Calculated properties

DFT-r2SCAN predicts that CaTi2TeO8 [C2/m] has a shear modulus of 64.2 GPa, a Young's modulus of 157 GPa, a Poisson ratio of 0.23, a density of 4.47 g/cm³, a hydrostatic bulk modulus of 62.4 GPa and a universal anisotropy index of 4.3. DFT-r2SCAN predicts that SiN2 [Pa-3] has a shear modulus of 369 GPa, a Young's modulus of 820 GPa, a Poisson ratio of 0.11, a density of 4.26 g/cm³, a hydrostatic bulk modulus of 352 GPa and a universal anisotropy index of 0.08. Experimentally, it has a bulk modulus of 354 GPa. DFT-r2SCAN gives Hf2CuSi4 [Cmcm] a shear modulus of 100 GPa, a Young's modulus of 242 GPa, a Poisson ratio of 0.21, a density of 8.15 g/cm³, a hydrostatic bulk modulus of 138 GPa and a universal anisotropy index of 0.41. DFT-r2SCAN predicts that Co8Cu [I4/mmm] has a shear modulus of 91.9 GPa, a Young's modulus of 240 GPa, a Poisson ratio of 0.30, a density of 9.06 g/cm³, a hydrostatic bulk modulus of 204 GPa and a universal anisotropy index of 2.0.